DFT results

GLLB-SC run on GaAl3As4 in Cm, No. 8, +4.5% [001]/[010] shear strain finished: average electron effective mass = 0.16 mₑ
PBE run on TaSe2, ultrathin sheet, uniaxial strain of +1.5% parallel to the shortest primitive vector finished: average nearest-neighbor distance ⟨d_NN⟩ = 2.609 Å, separation of the outermost nuclei along the surface normal = 3.344 Å, shortest bond length from Se to its first coordination sphere = 2.609 Å, longest Se–X distance (X = first-shell neighbor) = 2.623 Å, in-plane strain perpendicular to the loading direction = -0.527 %
LDA run on GaIn3O6 in R3, No. 146 finished: cell volume per atom = 11.7 Å³/atom
PBEsol run on BiSbO4 in Cmmm, +0.8% biaxial strain in the (001) plane finished: lattice constant a = 7.197 Å, b-axis length = 7.400 Å, c lattice constant = 3.256 Å, crystallographic density D_x = 7.561 g/cm3, average nearest-neighbor distance ⟨d_NN⟩ = 2.060 Å, shortest bond length from Bi to its first coordination sphere = 2.305 Å
PBEsol run on Cr2WHfN4 in P3m1, No. 156 (remark: doubtful) finished: crystallographic density D_x = 11.60 g/cm3, average nearest-neighbor distance ⟨d_NN⟩ = 2.082 Å, lattice constant a = 2.811 Å, c lattice constant = 21.87 Å, mean distance d_avg of the 6 nearest atoms from the Hf site = 2.282 Å
PBE run on Cd4S3Se in P3m1, No. 156 finished: hole eff. mass (directional harmonic avg.) = 0.312 mₑ
PBE+D3(BJ) run on InGaS2 in P-6m2, No. 187, -1.5% [0001] uniaxial strain (remark: doubtful) finished: ε_∞ (isotropic average) = 7.002, orientationally averaged refractive index in the long-wavelength limit = 2.646
PBE+D3(BJ) run on Bi2SbTe3 in P3m1, No. 156 finished: lattice constant a = 4.373 Å, c lattice constant = 23.61 Å, crystallographic density D_x = 7.837 g/cm3, average nearest-neighbor distance ⟨d_NN⟩ = 3.071 Å
PBE run on RbFeTe2 in C2/c, No. 15, +1.5% biaxial strain in (100), no Poisson relaxation (remark: doubtful) finished: average electron effective mass = 2.41 mₑ
PBE run on WSi3O8 in C2, No. 5 (remark: doubtful: a missing or small moment may come from starting with too little spin, or none) finished: formation energy per atom = -2.26 eV per atom
r²SCAN run on FeSi-type RuSi finished: calculated band gap E_g = 0.31 eV; vs expt.: band gap 0.31 eV (activated resistivity)
rev-vdW-DF2 run on SiCN2H5BrCl2 in Pmm2, No. 25, at 1.5 gigapascals finished: hole eff. mass (directional harmonic avg.) = 0.192 mₑ